zinc-blende cadmium selenide (F-43m, #216) by PBE+D4 → average volume per atom 28.9 A^3/atom; vs experimental value: CdSe (P63mc): volume = 28.05 Å³/atom (diffraction)
Co<sub>3</sub>RuGeSi<sub>3</sub> (R3, #146), -0.8% uniaxial strain along [11-20] by PET-OMat-S (machine-learned potential) → average volume per atom 11.8 A^3/atom
Ca2CoF6 (Cmce) by PBE+U → average volume per atom 13.3 A^3/atom
Ga<sub>2</sub>NAs (P-4m2, #115) by PBEsol → average volume per atom 16.6 A^3/atom